Simulation summary

[r²SCAN] LiNbO3-type zinc metagermanate [#161], Ga replacing Zn (Ga_{Zn}), sublattice concentration 1/8: unit-cell parameter a = 5.029 angstrom, cell parameter along the c axis = 13.24 angstrom, average of the 3 shortest interatomic distances from the doping site = 1.942 angstrom, change in average atomic volume = 1.982 %
[GGA-PBEsol] Fr4TeO5 [#79], Ta replacing Te (Ta_{Te}), sublattice concentration 1/4: total magnetization of the cell = 1 μB
[HISS] Pd3IrAs8 (0001) surface [#148], d_slab = 10.4 Å: average DOS within approximately ±0.2 eV of the Fermi level = 0.367 states/eV per atom
[SevenNet-0 (machine-learned potential)] alpha-quartz germanium dioxide [#152]: volume per atom = 14.3 A^3/atom; vs measured: volume = 13.54 Å³/atom (298 K, diffraction)
[GGA-PBEsol] Zn4Ag3Co (110) surface [#123], d_slab = 10.1 Å: specific surface energy = 1.39 J/m²
[r²SCAN] Al7Ag2La3 [#166], Pb replacing Ag (Pb_{Ag}), sublattice concentration 1/8: substitution energy E_sub = 1.21 eV
[r²SCAN] Ga3P2As [#6], Te replacing As (Te_{As}) (site 1 of 2), with 25% tellurium: unit-cell parameter a = 6.865 angstrom, cell length b = 3.946 angstrom, cell parameter along the c axis = 9.621 angstrom, average of the 4 shortest interatomic distances from the doping site = 2.670 angstrom, change in average atomic volume = 3.218 %
[r²SCAN] InTeS [#14]: volume per atom = 28.3 A^3/atom